Calculated properties

Crystal, Symmetry, System, Method, Remark, Result, expt.
TiMoSe₃Te, P3m1, "phosphorus incorporated on the selenium sublattice (site 2 of 3), 1 in 12", DFT-r2SCAN, -, DOS within ~0.4 eV of EF 0.399 states/eV per atom, -
TaPd₁₁Sn₄, Amm2, close pair, DFT-HSE06, doubtful: it includes the strain energy of another functional's geometry, pair association energy (negative favors association) -0.303 eV, -
ScPdAuZn, F4̄3m, "(110)-oriented surface, 13.5 Å film", DFT-HSE06, doubtful: it includes the strain energy of another functional's geometry, surface energy 1.17 J/m2, -
In₆Se₅S, P3m1, "cadmium incorporated on the indium sublattice (site 2 of 6), 1 in 18", r2SCAN+D3(BJ), doubtful, cell spin magnetic moment 0.248 μ_B; maximum local spin moment 0.025 μ_B, -
La₂IrAg, R3̄m, -, SevenNet-0 (machine-learned potential), -, single-crystal elastic constant C44 17.08 GPa; ν_VRH 0.393; longitudinal sound speed in the polycrystalline material 3.058 km/s; transverse wave speed cT in a polycrystalline solid 1.285 km/s; Debye temperature from elastic constants 140.3 K, -
PtPdTe₂Se₂, P2₁/c, -, DFT-r2SCAN, -, calculated band-gap energy 0.00 eV, -
Pd₁₃Ag₃, Amm2, "neutral palladium vacancy (site 3 of 7), 32-atom cell, Pd-rich", DFT-PBEsol, -, formation energy E_f 1.50 eV, -
RaBiO₂I, Cmcm, -, DFT-r2SCAN, -, compression modulus 35 GPa, -
HfZrC, P3m1, -, OFR2, -, DOS within ~0.4 eV of EF 0.741 states/eV per atom, -
TiNiO₃, R3c, -, MGGAC, not the ground state, magnetic moment per atom 0.40 μ_B/atom, "TiNiO3 (R-3): saturation moment per atom 0.446 μB (in a saturating field, 1.5 K, pulsed-field magnetisation)"
Ta₂WC₃, I4/mmm, "(001)-oriented surface, 13.2 Å film", DFT-r2SCAN, -, workfunction 3.81 eV, -
ICl, Cm, -, PBEsol+D3(BJ), -, calculated maximum gap around the Fermi energy 1.814 eV; calculated E_LUMO − E_HOMO 1.814 eV, -